DFT results

With PBE, we obtain for the lanthanum cobalt nickel germanide LaCoNiGe2 (No. 123) (2 + 2 superlattice) (remark: doubtful) a mean density of states in a window of roughly ±0.4 eV centred on E_F of 0.809 states/eV per atom and a maximum local spin moment of 0.569 μB.
With PBEsol, we obtain for the scandium gallium nitride ScGaN2 (No. 123) an average volume per atom of 10.5 Å³ per atom.
Calculations on the calcium magnesium antimonide CaMg2Sb2 (No. 164) with PBE yield an average volume per atom of 28.7 Å³ per atom. When it is measured, the volume is 28.51 Å³/atom (diffraction).
Calculations on WMoSe2S2 (P3m1) (2 + 2 superlattice) with LDA yield an E_f of -0.86 eV per atom.
Calculations on a sheet of BiSbSe2Te (two layers, turned 180°, Se over Se) with HSEsol yield a calculated direct gap E_g,dir of 1.346 eV.
With PBEsol, we obtain for Sc2InGaAl2N6 (No. 99) (1 + 1 superlattice) a hole effective mass (harmonic mean over directions) of 0.540 m0.
With MACE-MPA-0 (machine-learned potential), we obtain for intermetallic WMoNi6 (No. 187) an elastic stiffness c44 of 75.98 GPa and a maximum phonon frequency at Γ (simulation cell) of 219.1 cm⁻¹.
Calculations on Ag2Cu2NiPdSn2 (No. 6) (1 + 1 superlattice) with r2SCAN yield a calculated energy band gap of 0.00 eV.
Calculations on a sheet of GaS (two layers, parallel, S over a hollow) with PBE+D3(BJ) yield a calculated direct gap E_g,dir of 2.156 eV.
With r2SCAN, we obtain for K4Cl2IBr (No. 10) (1 + 1 superlattice) (remark: doubtful) a hole effective mass (harmonic mean over directions) of 1.343 m0.
With PBEsol, we obtain for intermetallic NiPdAgSn (No. 129) (1 + 1 superlattice) an E_f of -0.25 eV per atom.
Calculations on a two-dimensional structure of indium(II) selenide with PBE+D3 yield an E_f of -0.48 eV per atom.
With PBE+D3(BJ), we obtain for a sheet of InPN2 (two layers, turned 180°, N over N) a lattice parameter along the a axis of 2.991 angstrom, a mean nearest-neighbour (NN) spacing of 1.812 angstrom, a thickness between the outermost atoms of 10.86 angstrom and a center-to-center interlayer distance of 7.127 angstrom.
With PW91, we obtain for AlInB4P4As2 (No. 115) (2 + 2 superlattice) (remark: doubtful: it includes the strain energy of another functional's geometry) an E_f of -0.07 eV per atom.
With PBEsol, we obtain for the magnesium zinc cadmium telluride MgZnCd2Te4 (No. 25) (1 + 1 superlattice) a Debye temperature (elastic) of 178.1 K.
With r2SCAN+rVV10, we obtain for the nickel palladium silicide NiPdSi2 (No. 11) (remark: doubtful: it includes the strain energy of another functional's geometry) an E_f of -0.48 eV per atom.
Calculations on NbWS2Te2 (No. 156) with r2SCAN+rVV10 (remark: doubtful) yield a mean density of states in a window of roughly ±0.4 eV centred on E_F of 0.432 states/eV per atom.
With PBE, we obtain for a two-dimensional structure of Bi2Se2Te a calculated energy band gap of 1.15 eV.
Calculations on a sheet of HgGeSe2 with HSE06@PBE yield a calculated energy band gap of 0.69 eV.
Calculations on SnGeSTe (No. 26) with HSE06@PBE yield a calculated energy band gap of 0.58 eV.
Calculations on the titanium tin selenide TiSnSe4 (No. 17) (2 + 2 superlattice) with SevenNet-l3i5 (machine-learned potential) yield an average volume per atom of 32.9 Å³ per atom.
Calculations on a two-dimensional structure of WSeTe (two layers, parallel, Te over a hollow) with PET-MAD-S 1.6+D3(BJ) (machine-learned potential) yield an interlayer binding energy of the bilayer of 0.421 J/m2.
Calculations on Co3Ir (P63/mmc) with PET-OMat-S (machine-learned potential) yield an average volume per atom of 11.8 Å³ per atom.
Calculations on a two-dimensional structure of PtSSe (two layers, turned 180°, S over Pt) with PBE (remark: doubtful) yield a valence band maximum below the vacuum level of 4.79 eV.